ordered InSe0.5S0.5, atomically thin sheet, uniaxial strain of +4.8% parallel to the shortest primitive vector by HSE06@PBE -> calculated minimum vertical band gap 2.007 eV
Ca2CdSb [Amm2] by PBE+D3(BJ) -> near-Fermi-level density of states (DOS, window half-width ≈ 0.2 eV) 0.286 states/eV per atom, average Fermi velocity 4.843 10⁵ m/s
wurtzite Si0.5Ge0.5 by PET-OMat-S (machine-learned potential) -> C44 44.24 GPa, Poisson's ratio (Voigt–Reuss–Hill average) 0.208, Vickers hardness (empirical model) 7.842 GPa, polycrystalline longitudinal sound velocity 6.078 km s⁻¹, transverse elastic wave velocity in the polycrystal 3.692 km s⁻¹, Debye temperature (elastic) 433.8 K
Cl2N2SiSr2 [C2/m] by DFT (PBE) -> K_0 38 GPa
HfO6SnSr2 [C2/m], at 1.5 gigapascals by PET-OMat-S (machine-learned potential) -> cell volume per atom 13.7 Å³ per atom
MoSe2Te2W [P-6m2], (0001) biaxial strain, ε = +2.4% by DFT-LDA -> calculated minimum vertical band gap 0.356 eV
ordered PbS0.5Se0.5, atomically thin sheet by DFT-LDA (remark: doubtful) -> EA 3.34 eV
SSeV [P3m1], (0001) biaxial strain, ε = +0.8% by PBE+D3(BJ) -> strain along the (0001) plane normal -0.628 %
C5Ge3Si8 [Pm], at 10 gigapascals by MACE-MPA-0 (machine-learned potential) -> cell volume per atom 12.9 Å³ per atom
C2CrNb [P-6m2] by DFT (PBE) -> cell volume per atom 10.0 Å³ per atom
Cs2F6MoNa [Fm-3m], (111) biaxial strain, ε = -1.2% by DFT (PBE) -> cell volume per atom 17.9 Å³ per atom
Si6TiWZr [P2], (001) biaxial strain, ε = -0.75% by r2SCAN meta-GGA -> unit-cell parameter a 4.739 Å, b 6.539 Å, unit-cell parameter c 4.783 Å, mass per unit volume 6.302 g/cm^3, mean nearest-neighbour distance 2.538 Å, distance from tungsten to the closest atom in its first coordination shell 2.559 Å
LuO3Y [R3c], +0.75% axial strain in the [11-20] direction by DFT (PBEsol) -> unit-cell parameter a 5.681 Å, unit-cell parameter c 14.79 Å, mass per unit volume 7.478 g/cm^3, mean nearest-neighbour distance 2.185 Å, distance from lutetium to the closest atom in its first coordination shell 2.173 Å, longest Lu bond length in the first coordination shell 2.291 Å
Mn6N2NiPt [P4/mmm] by r2SCAN meta-GGA (remark: without LO-TO splitting) -> highest phonon wavenumber at q = 0 (without LO–TO splitting) 727 cm^-1
rhombohedral GeTe, (0001) biaxial strain, ε = +1.6% by DFT (PBEsol) -> E_strain 3.947 meV/atom, avg. in-plane stress (+ = tension) 1.539 GPa
O2Si [Pccn] by optB88-vdW -> calculated minimum vertical band gap 5.467 eV [observed: O2Si (P42/mnm): optical gap 8.75 eV (single crystal, 290 K, optical absorption threshold)]
C5Si [P3m1] by GW (G₀W₀@PBE) -> calculated minimum vertical band gap 4.516 eV
face-centered cubic Cu by PET-OMat-S (machine-learned potential) -> polycrystalline shear modulus in the Voigt-Reuss-Hill approximation 48.92 GPa, aggregate Young's modulus Y (VRH) 131.9 GPa, C11 177.9 GPa, C12 128.9 GPa, C44 77.52 GPa [observed: shear modulus 48 GPa (bulk), Young's modulus 130 GPa (fcc), C11 168 GPa (fcc, single crystal), C12 122.1 GPa (fcc), C44 75.4 GPa (fcc)]
MnNi2 [P-3m1] by DFT (PBE) -> lowest zone-centre optic mode frequency (negative when imaginary) 127.6 cm^-1
rocksalt NZr, uniaxial ε_[001] = +2.25%, ε_⊥ = 0 by DFT (PBEsol) -> mean nearest-neighbour distance 2.277 Å, distance from nitrogen to the closest atom in its first coordination shell 2.277 Å, longest N bond length in the first coordination shell 2.328 Å
ordered Cd0.6Zn0.4S [R3m], -1% axial strain in the [11-20] direction by DFT (PBE) -> cell volume per atom 23.6 Å³ per atom
Hg [P6/mmm] by r²SCAN+D3(BJ) -> average Fermi velocity 10.34 10⁵ m/s
AuBiCuPd [F-43m], at 5 gigapascals by DFT (PBEsol) -> unit-cell parameter a 6.459 Å, mass per unit volume 14.20 g/cm^3, mean nearest-neighbour distance 2.797 Å, mean Bi-site bond distance (CN = 8) 2.797 Å
CrNbO4 [I-4m2] by DFT (PBE) -> net magnetic moment μ 0.50 μB per atom
1T-NbSe2 [P-3m1], -1.5% biaxial strain in the (0001) plane, other dimensions held by PBE+D3(BJ) -> lowest zone-centre optic mode frequency (negative when imaginary) 152.8 cm^-1
Si3SnV4W4 [P-43m] by DFT (PBE) -> near-Fermi-level density of states (DOS, window half-width ≈ 0.4 eV) 1.004 states/eV per atom, spin polarization ratio near the Fermi energy -10.71 %, largest local spin magnetic moment μ_spin 1.125 μB
FeMn2Te3 [R32] by DFT-LDA -> net magnetic moment μ 1.57 μB per atom
Cu2Ir [I4/mmm] by DFT (PBE) -> mass per unit volume 13.61 g/cm^3, mean nearest-neighbour distance 2.601 Å, unit-cell parameter a 2.654 Å, unit-cell parameter c 11.07 Å, mean Ir-site bond distance (CN = 12) 2.658 Å
Hf2Ni3Si4 [Cmce], (001) biaxial strain, ε = +2% by DFT (PBEsol) -> cell volume per atom 13.5 Å³ per atom
GeO6Si2 [C2], (001) biaxial strain, ε = -1.5% by DFT (PBE) -> calculated minimum vertical band gap 4.793 eV
CdNiO4Zn2 [Amm2] by DFT (PBE) -> heat of formation -1.02 eV per atom
MgB2H8 [P42nm], +0.5% biaxial strain in the (100) plane by DFT (PBEsol) -> cell volume per atom 8.4 Å³ per atom